Computed values

Calculations on Cr₂MnPt₃Ni₂ (space group Cmmm, #65) with PET-OMat-S (machine-learned potential) (remark: not the ground state; without LO-TO splitting) yield an ω_max(Γ) of 241 cm-1. Calculations on a 2D sheet of Mg₂GeSe₆S with DFT-PBE yield an electron affinity of 4.59 eV. With SevenNet-l3i5 (machine-learned potential), we obtain for PdPt₂Ni (space group Pmmm, #47) an average volume per atom of 14.5 A^3/atom. Calculations on TiAlO₃ (space group R3c, #161) with MACE-MPA-0 (machine-learned potential) (remark: without LO-TO splitting) yield an ω_max(Γ) of 678 cm-1. Calculations on Pb₄SSe₃ (space group I4/mmm, #139) with DFT-PBEsol yield an E_f of -0.58 eV atom⁻¹. Calculations on bayerite H₃AlO₃ with PBE+D3(BJ) yield an average volume per atom of 7.2 A^3/atom. With r2SCAN+rVV10, we obtain for iron(III) tantalate (space group F222, #22) a net magnetization of 0.00 μB per atom. With PET-MAD-S 1.6 (machine-learned potential), we obtain for In₃PAsSb (space group P3m1, #156) (remark: without LO-TO splitting) an ω_max(Γ) of 301 cm-1. With AM05, we obtain for Ti3Ge2Si (space group P63/mmc) (remark: doubtful: it includes the strain energy of another functional's geometry) an E_f of -0.48 eV atom⁻¹. Calculations on Pb₂ZrRuO₆ (space group C2/m, #12) with SevenNet-0 (machine-learned potential) yield a polycrystalline shear modulus in the Voigt-Reuss-Hill approximation of 56.65 GPa, a VRH Young's modulus of 152.2 GPa, a Poisson's ratio (Voigt–Reuss–Hill average) of 0.343, a longitudinal sound velocity v_l (polycrystalline) of 5.252 km s⁻¹, a v_t (polycrystal) of 2.567 km s⁻¹ and a Debye temperature from elastic wave velocities of 359.9 K. With rigid-ion Morse (force field), we obtain for alumina (space group R3̄, #148) (+1.6% biaxial strain in the (0001) plane) an average volume per atom of 8.8 A^3/atom. As measured, unstrained Al2O3 (R-3c) has a volume of 8.47 Å³/atom (diffraction). With MACE-MPA-0 (machine-learned potential), we obtain for orthorhombic copper monotelluride (remark: doubtful: it includes the strain energy of another functional's geometry) an E_f of -0.08 eV atom⁻¹. Measurements on it find a formation enthalpy of -6 kcal/mol (298 K). With DFT-PBEsol, we obtain for Hf₂Ti₅N₇ (space group Immm, #71) a density of states N(E) averaged over approximately E_F ± 0.4 eV of 0.387 states/eV per atom. With DFT-PBE, we obtain for W₃MoGeSi₇ (space group I4mm, #107) (+3% biaxial strain in the (110) plane) a cell parameter a of 4.621 angstrom, a unit-cell parameter c of 16.29 angstrom, a mass per unit volume of 8.760 g cm⁻³, an average nearest-neighbor distance ⟨d_NN⟩ of 2.655 angstrom, a minimum distance from Si to its nearest neighbors of 2.640 angstrom and a maximum first-shell Si–neighbour separation r_max of 2.810 angstrom. Calculations on NbWS₂Se₂ (space group Pm, #6) (+0.75% uniaxial strain along [010]) with PBE+D3(BJ) yield a density of states N(E) averaged over approximately E_F ± 0.4 eV of 0.377 states/eV per atom, a strain energy per atom of 0.529 meV per atom and a uniaxial stress (tension positive) of 1.293 GPa. With PET-OMat-S (machine-learned potential), we obtain for AgCu₂I₃ (space group I4̄m2, #119) an average volume per atom of 30.4 A^3/atom. With PET-OMAD-S+D3(BJ) (machine-learned potential), we obtain for strontium titanate (space group P4/mbm, #127) (-1.6% biaxial strain in the (110) plane) a strain energy per atom of 7.725 meV per atom and a mean in-plane stress (negative in compression) of -6.942 GPa. Calculations on PtLiSi (space group F4̄3m, #216) with DFT-r2SCAN yield an average volume per atom of 15.3 A^3/atom. With DFT-PBE, we obtain for Sr2IrO2S2 (space group Imm2) a density of states N(E) averaged over approximately E_F ± 0.2 eV of 0.498 states/eV per atom, a DOS spin polarization near E_F of 2.22 % and a maximum local spin moment of 0.158 μ_B. Calculations on B1 barium telluride (-1.5% uniaxial strain along [111]) with PET-OMat-S (machine-learned potential) yield a strain energy per atom of 0.934 meV per atom and a uniaxial stress (tension positive) of -0.429 GPa. Calculations on TaNbW₂Se₈ (space group Pmm2, #25) (-3.6% biaxial strain in the (010) plane, other dimensions held) with PBE+D3(BJ) yield a density of states N(E) averaged over approximately E_F ± 0.4 eV of 0.421 states/eV per atom, a strain energy per atom of 39.99 meV per atom and a mean in-plane stress (negative in compression) of -9.089 GPa. Calculations on Ta₆AsP₅ (space group P6̄2m, #189) (+3% uniaxial strain along [0001], other dimensions held) with DFT-PBEsol yield a calculated E_g of 0.00 eV. Calculations on ZrSiC2 (space group Pm) with PET-OMat-S (machine-learned potential) yield an average volume per atom of 12.0 A^3/atom. With PBE0@PBE, we obtain for Cd6S3Se2Te (space group Cm) a calculated smallest direct gap of 2.004 eV. With DFT-r2SCAN, we obtain for TaTi₂C₂Si (space group P6̄m2, #187) an E_f of -0.86 eV atom⁻¹. Calculations on 2H-lead iodide (-3.6% biaxial strain in the (0001) plane) with DFT (LDA) yield a calculated smallest direct gap of 2.072 eV. In experiments on unstrained PbI2 (P-3m1), the band gap is 2.4 eV (approximate). Calculations on rock salt sodium fluoride with GW (G0W0 from PBE) yield a calculated smallest direct gap of 11.10 eV. When NaF (Fm-3m) is measured, the band gap is 11.9 eV. Calculations on Sr₂Pd₂In (space group C2/c, #15) with DFT-PBEsol yield an average volume per atom of 24.8 A^3/atom. As measured, it has a volume of 25.54 Å³/atom (diffraction). Calculations on Ti₅SiC₆ (space group P31m, #157) with MACE-MPA-0 (machine-learned potential) yield an average volume per atom of 11.8 A^3/atom. Calculations on AlB₃N₄ (space group Imm2, #44) (at 1.5 GPa) with PBE+D3(BJ) yield a cell parameter a of 2.634 angstrom, a unit-cell edge length b of 12.24 angstrom, a unit-cell parameter c of 4.701 angstrom, a mass per unit volume of 2.530 g cm⁻³, an average nearest-neighbor distance ⟨d_NN⟩ of 1.497 angstrom and a minimum distance from Al to its nearest neighbors of 1.658 angstrom. Calculations on silver telluride (space group F4̄3m, #216) (at 1 GPa) with PET-MAD-S 1.6 (machine-learned potential) yield an average volume per atom of 23.7 A^3/atom. In experiments on Ag2Te (P21/c) at ambient pressure, the volume is 22.58 Å³/atom (295 K, diffraction). Calculations on Li₂ClF (space group P4/mmm, #123) with SevenNet-l3i5 (machine-learned potential) yield an average volume per atom of 13.0 A^3/atom.